First-principles data

crystal & symmetry & lab value & theory & result \\
\hline
BaAl₂O₄ & P6₃/mcm & BaAl2O4 (P63): optical gap 6.5 eV (roughly, at 10 K, by ultraviolet excitation spectroscopy, on a powder) & hybrid DFT (HSE06) & calculated least direct gap 5.91 eV \\
HfCr₂ & Fd3̄m & HfCr2 (C14, P63/mmc): density 10.2 g/cm³ & DFT (r2SCAN) & density 10.02 g/cm³; energy above competing phases 81 meV/atom; cohesive energy 4.38 eV/atom; states at Fermi level 0.42 per eV per atom \\